DFT results

SrMn2As2 [I4/mmm, No. 139] by HSE06 hybrid DFT -> calculated E_g 1.04 eV
K2HfSi3O9 [P63/m] by HSE06 hybrid DFT -> cell volume per atom 14.2 Å3/atom
Er3Pt [Pnma, No. 62] by r2SCAN meta-GGA -> crystal density 10.97 g cm⁻³, density of states at the Fermi energy 0.92 per eV per atom
alpha-B2O3 [P3121] by HSE06 hybrid DFT -> calculated smallest valence-to-conduction band separation at the same k-point 8.73 eV
Ba3Y4O9 [R32, No. 155] by r²SCAN0 -> calculated E_g 5.82 eV; vs experiment: Ba3Y4O9 (R3): band gap 5.59 eV (powder, diffuse reflectance)
Bi2NiO6 [P-31m, No. 162] by r²SCAN+U -> cell volume per atom 12.6 Å3/atom
Tm3Ru2Ge3 [Cmcm, No. 63] by r2SCAN meta-GGA -> bulk modulus B_0 118 GPa
YRuB2 (201) surface [Pnma, No. 62] by r2SCAN meta-GGA -> surface energy γ 2.13 J/m^2
baddeleyite (zirconia) by Boltzmann equation in r²SCAN -> off-diagonal fraction κ_OD/κ_L at 300 K (BTE, r2SCAN) 4.36 %, max/min LTC anisotropy at 300 K (DFT-r2SCAN + BTE) 1.34, 300 K lattice thermal conductivity (LTC) in the lowest-κ direction from r2SCAN Boltzmann transport calculations 8.69 W/(m K), mode-averaged phonon linewidth normalized by frequency at 300 K with the r2SCAN meta-GGA 1.6 %, κ_l,avg (300 K, phonon BTE, r2SCAN) 10.26 W/(m K); vs experiment: thermal conductivity 7.1 W/(m K) (monoclinic, ceramic, 298 K, undoped)
BaTe4O9 [C2/c, No. 15], start: r²SCAN by G₀W₀@r²SCAN -> smallest direct quasiparticle gap from G0W0 on top of r2SCAN 5.07 eV, minimum direct gap minus fundamental gap from G0W0 on top of r2SCAN 0.11 eV
Li2BaI4 [Cccm, No. 66] by HSE06 hybrid DFT -> highest Γ-point phonon frequency without LO–TO splitting (HSE06) 327 cm^-1, band strength A of the most intense infrared absorption with the HSE06 hybrid functional 375 km/mol per formula unit, total IR intensity per unit volume (HSE06) 4.92 km/mol per Å³, relative contribution of the most intense peak to the total infrared intensity at the HSE06 level 29 %, position of the strongest IR peak (HSE06) 292 cm^-1
Rb2BaPt2(CN)8 [P4/mmm, No. 123] by r2SCAN meta-GGA -> enthalpy of formation -0.28 eV atom⁻¹